Compound  Symmetry  expt.  Method  Remark  ΔE_f [eV atom⁻¹]
2H-NbSe2  -  -  r²SCAN+D3(BJ)  -  -1.0
In3Ga2As4Sb  Imm2  -  MACE-MPA-0 (machine-learned potential)  -  -0.2
Nb3Te4  P6_3/m  -  PW91  doubtful: it includes the strain energy of another functional's geometry  -0.4
Bi3SbS2Te4  Cm  -  DFT-LDA  -  -0.2
ordered AlP0.5As0.5  Pmn2_1  -  GGA-PBEsol  -  -0.5
Bi4Se3SI4  Pm  -  AM05  doubtful: it relaxed to a cell whose proportions differ from the given one's by over 8%  -0.5
LaYO2H2  P4/nmm  -  MACE-MPA-0 (machine-learned potential)  -  -2.4
CaCu5-type SrCu5  P6/mmm  -  PET-OMAD-S (machine-learned potential)  -  0.0
Bi3Se4  R-3m  formation enthalpy = -204.5 kJ/mol (powder, 298 K, EMF of concentration cells)  r²SCAN+D4  -  -0.3
4H-GaSe  -  GaSe (P-6m2): formation enthalpy = -159 kJ/mol (298 K)  SevenNet-0+D3(BJ) (machine-learned potential)  -  -0.6
PdNi4  R-3m  -  MACE-MPA-0 (machine-learned potential)  -  0.1
Ti2Ga  P6_3/mmc  formation enthalpy = -117 kJ/mol (give or take 0.015, by high-temperature direct synthesis calorimetry)  r2SCAN meta-GGA  doubtful: it includes the strain energy of another functional's geometry  -0.5
In2Ga2P2SbAs  Pm  -  DFT-LDA  -  -0.2
YAlGe  Cmcm  -  GGA-PBE  doubtful: it includes the strain energy of another functional's geometry  -0.7
Ba2SrHg3  P-3m1  -  GGA-PBEsol  -  -0.6
ordered Ge0.5Si0.5O2  I4_1md  -  r2SCAN meta-GGA  -  -2.3